Simulation summary

| compound | symmetry | system | experiment | theory | remark | result |
|---|---|---|---|---|---|---|
| Sc5InN6 | C2/m | +1.6% biaxial strain in the (001) plane, other dimensions held | - | GGA-PBE | - | total energy per atom referenced to zero strain 7.935 meV per atom; mean in-plane stress σ$_∥$ (positive = tensile) 6.724 GPa |
| titanium(IV) sulfide | P$\bar{3}$m1 | -2.4% uniaxial strain along [1-100] | unstrained TiS2 (P-3m1): volume = 18.96 Å³/atom (diffraction) | LDA | - | atomic volume 17.0 Å³ per atom |
| hafnium titanium oxide (HfTi$_2$O$_6$) | C222 | at 4 GPa | - | GGA-PBE | - | maximum distance from Ti to its first-shell neighbors 1.801 Å; ΔV/V -5.068 % |
| Hf$_4$S$_2$Se$_3$Te$_3$ | P3m1 | +1% uniaxial strain along [1-100] | - | PBE+D3(BJ) | - | density of states within about 0.4 eV of the Fermi energy 0.191 states/eV per atom; total energy per atom referenced to zero strain 0.630 meV per atom; uniaxial tensile stress (negative in compression) 0.888 GPa |
| Ga$_8$P$_7$As | R3 | +2% biaxial strain in the (0001) plane | - | SevenNet-l3i5 (machine-learned potential) | - | total energy per atom referenced to zero strain 5.589 meV per atom; mean in-plane stress σ$_∥$ (positive = tensile) 2.262 GPa |
| ε-iron monosilicide | P2$_1$3 | -0.8% biaxial strain in the (001) plane | - | SevenNet-l3i5 (machine-learned potential) | - | lowest zone-center optical phonon frequency (negative if imaginary) 140.1 1/cm |
| W-Mo compound W$_4$Mo | R$\bar{3}$m | +1% biaxial strain in the (0001) plane | - | EAM (force field) | - | atomic volume 16.1 Å³ per atom |
| Zn3PbSn2P6 | P-4m2 | -1.2% biaxial strain in the (100) plane | - | GGA-PBE | - | total energy per atom referenced to zero strain 2.997 meV per atom; mean in-plane stress σ$_∥$ (positive = tensile) -1.639 GPa |
| cesium strontium vanadium oxide (Cs$_2$SrV$_4$O$_{12}$) | P4/mmm | +1.5% uniaxial strain along [001] | - | GGA-PBEsol | - | computed band-gap energy 2.57 eV |
| cadmium mercury sulfide (CdHgS$_2$) | R3m | - | - | GGA-PBEsol | - | atomic volume 25.1 Å³ per atom |
| Ba4BiSb | I4mm | -1.6% biaxial strain in the (001) plane | - | LDA | - | density of states within about 0.2 eV of the Fermi energy 0.615 states/eV per atom; total energy per atom referenced to zero strain 3.343 meV per atom; mean in-plane stress σ$_∥$ (positive = tensile) -0.909 GPa |
| manganese iridium platinum nitride (Mn$_6$IrPtN$_2$) | P4/mmm | - | - | GGA-PBE | doubtful | density of states within about 0.2 eV of the Fermi energy 0.727 states/eV per atom; spin polarization near E$_F$ 25.04 %; highest spin moment of any atom 3.281 μB |